Calculations on Al8As4GaInP6 [#6] (biaxial ε∥ = +1.5%, (001) plane) with DFT (PBEsol) yield a V/N of 22.3 Å³ per atom.
Calculations on C4TaZr4 [#87] with DFT (r2SCAN) yield a V/N of 14.0 Å³ per atom.
With DFT-LDA, we obtain for xenon(II) fluoride (XeF2) [#139] a V/N of 18.4 Å³ per atom.
With DFT (r2SCAN), we obtain for SSbU [#129] a V/N of 24.8 Å³ per atom.
Calculations on Mn4NiAl5 [P4/mmm] (-2% biaxial strain in the (100) plane) with PET-OMat-S (machine-learned potential) yield a V/N of 12.7 Å³ per atom.
Calculations on HgS2TeZn2 [#156] with Stillinger-Weber (force field) yield a V/N of 24.1 Å³ per atom.
With DFT (PBEsol), we obtain for HfMn2As2 [I4/mmm] a V/N of 14.6 Å³ per atom.
Calculations on WCoPt6 [Fmmm] with EAM (force field) yield a V/N of 14.8 Å³ per atom.
With DFT (PBEsol), we obtain for Co2Cu5 [#166] a V/N of 11.1 Å³ per atom.
With MACE-MPA-0 (machine-learned potential), we obtain for Al4Zr2C5 [R-3m] (-0.75% biaxial strain in the (10-10) plane) a V/N of 12.1 Å³ per atom. In the lab, unstrained Al4Zr2C5 (R3m) shows a volume of 11.86 Å³/atom (diffraction).
Calculations on HfNi2Zn [#123] with HSEsol yield a V/N of 13.6 Å³ per atom.
Calculations on Th2NAsO [P2/m] with DFT (PBEsol) yield a V/N of 19.4 Å³ per atom.
With DFT (PBEsol), we obtain for BaSr4Y4 [#139] a V/N of 39.7 Å³ per atom.
Calculations on CoPd2NiSi4 [Pm] (-3% biaxial strain in the (001) plane) with DFT (PBEsol) yield a V/N of 12.6 Å³ per atom.
Calculations on Ga2Ni [#123] with MACE-MPA-0 (machine-learned potential) yield a V/N of 15.6 Å³ per atom.
Calculations on Al3O2Y6 [#139] with DFT (r2SCAN) yield a V/N of 23.5 Å³ per atom.